Simulation summary

## 3R-TaS2 in R3m, sheet, 5 layers
GGA-PBE results
workfunction: 5.98 eV
measured: TaS2 (P63/mmc): work function 5.6 eV

## CsC8 in P6/mmm, (10-10) surface, 17.2 Å film
PW91 results
workfunction: 2.86 eV

## TaNb$_{2}$CN$_{2}$ in Immm, no. 71, (010) facet, t$_{film}$ = 8.8 Å
vdW-DF-cx results
workfunction: 3.50 eV

## Li2PdAl in F-43m, (110) surface, 10.8 Å film
GGA-PBE results
workfunction: 3.78 eV

## moncheite (platinum ditelluride), (10-10) facet, t$_{film}$ = 14.0 Å
PBE+D3(BJ)-ATM results
workfunction: 4.82 eV
measured: PtTe2 (1T, P-3m1): work function 4.65 eV (single crystal, (001) face, ultraviolet photoelectron spectroscopy)

## TiNbRu$_{2}$ in Fm-3m, no. 225, (110) facet, t$_{film}$ = 8.7 Å
GGA-PBEsol results
workfunction: 4.55 eV

## GeAsSe, neutral As-site vacancy (V$_\text{As}$) in a sheet, simulation box of 24 atoms
GGA-PBEsol results
remark: doubtful
workfunction: 4.63 eV

## Hf$_{2}$TaC$_{3}$ in I4/mmm, no. 139, (001) facet, t$_{film}$ = 20.6 Å
GGA-PBE results
workfunction: 3.41 eV

## Ni2Cu3 in C2/m, (100) surface, 10.8 Å film
GGA-PBEsol results
workfunction: 4.94 eV

## NiFe in C2/m, no. 12, (100) facet, t$_{film}$ = 16.2 Å
r²SCAN results
workfunction: 4.92 eV

## PbGeCSi in R3m, no. 160, (11-20) facet, t$_{film}$ = 5.7 Å
DFT-LDA results
workfunction: 4.71 eV

## TiMoTe$_{4}$, substitutional Bi on the Ti site (Bi$_\text{Ti}$) in a sheet, with 16.7% bismuth
GGA-PBEsol results
workfunction: 4.91 eV

## Ti in Fm-3m, (111) surface, 14.2 Å film
GGA-PBEsol results
workfunction: 4.56 eV
measured: Ti (P63/mmc): work function 4.17 eV (photoelectric)

## InPb in R-3m, no. 166, (11-20) facet, t$_{film}$ = 14.0 Å
GGA-PBE results
workfunction: 3.68 eV

## HfPtSe3Te, sheet
r²SCAN results
remark: doubtful
workfunction: 4.60 eV

## C54-titanium disilicide, (001) facet, t$_{film}$ = 10.6 Å
GGA-PBE results
workfunction: 3.71 eV
measured: TiSi2 (Fddd): work function 4 eV